First-principles data

crystal	space group	method	average volume per atom [Å³ per atom]	observed
VMn2CoIr2Ga2	P-4m2	DFT (r2SCAN)	13	-
RaEuCl4	P4/mmm	r2SCAN+rVV10	31	-
PaInNaCl₆	P3̄1c	r2SCAN+rVV10	31	-
Fe₄MoV₅	P4/mmm	DFT (r2SCAN)	13	-
half-Heusler AlLiGe	-	DFT (r2SCAN)	18	volume = 17.81 Å³/atom (293 K, diffraction)
CaMn4Sb12	Im-3	DFT (r2SCAN)	26	-
NaMoS₂O₈	P3̄	r2SCAN+U	13	-
Ir₂CrMg	P4/mmm	DFT (r2SCAN)	14	-
TlCsGeF₆	P312	DFT (r2SCAN)	22	-
AgPt₄Pd	P4/mmm	DFT (r2SCAN)	16	-
AgPS₃	C2/m	DFT (r2SCAN)	22	volume = 21.13 Å³/atom (diffraction)
VCo3Ni12	P4/mmm	DFT (r2SCAN)	11	-
Mo₂FeAgO₈	C2/c	r2SCAN+U	15	-
Cu₂Ni₅Co	I4/mmm	DFT (r2SCAN)	11	-
Au₂PdSc₈	C2/m	DFT (r2SCAN)	22	-
InAu₂La₃	P4/mmm	DFT (r2SCAN)	28	-
TiRbP₂O₇	P2₁/c	r2SCAN+U	14	-
Al₈Ni₄Y	I4/mmm	DFT (r2SCAN)	14	-
BaCmSi₄N₇	P6₃mc	DFT (r2SCAN)	12	-
Ti₄SbN₂S	P6̄m2	DFT (r2SCAN)	13	-
InPt₇Pd₄	P1̄	DFT (r2SCAN)	16	-
In₃Rh₂NiMg₃	P6̄2m	DFT (r2SCAN)	17	-
Ga₈Mg₃	Immm	DFT (r2SCAN)	19	-
C₁₆H₁₅Br₃S₂	P1̄	r2SCAN+rVV10	12	-